Calculated properties

In the lab, ZnIn2S4 (R3m) shows a volume of 22.90 Å³/atom (diffraction).
Q: What does DFT (PBE) give for ZnIn2S4 (space group Imma)?
A: The volume per atom is 22.3 Å^3/atom.

Task: estimate the hybrid DFT (HSE06) result for K2Na4(O2)3 (space group P-6m2).
Answer: ΔH_f -1.03 eV/atom